Simulation summary

When magnesium monoxide in P6₃/mmc (temperature: 300) is calculated with DFT (r2SCAN), the lattice thermal conductivity along c at 300 K by the Boltzmann equation in r2SCAN is 20.05 W/(m K) and the rise in the lattice thermal conductivity in r2SCAN at 300 K with one isotope of each element is 11.9 %. Experiment gives MgO (Fm-3m) a thermal conductivity of 60 W/(m K) (295 K). We ran DFT (r2SCAN) on calcite-type scandium orthoborate (temperature: 300, grain: 20) and found that its lattice thermal conductivity along c at 300 K by the Boltzmann equation in r2SCAN is 17.15 W/(m K). In the lab, it shows a thermal conductivity of 23 W/(m K) (along c, 300 K, absolute steady-state longitudinal heat flow). We ran DFT (r2SCAN) on Ca2LuO2N in I4/mmm (temperature: 300, grain: 20) and found that its lattice thermal conductivity along c at 300 K by the Boltzmann equation in r2SCAN is 8.19 W/(m K). When hafnium(II) bromide in P6₃/mmc (temperature: 300) is calculated with r2SCAN+rVV10, the lattice thermal conductivity along c at 300 K by the Boltzmann equation in r2SCAN is 1.30 W/(m K).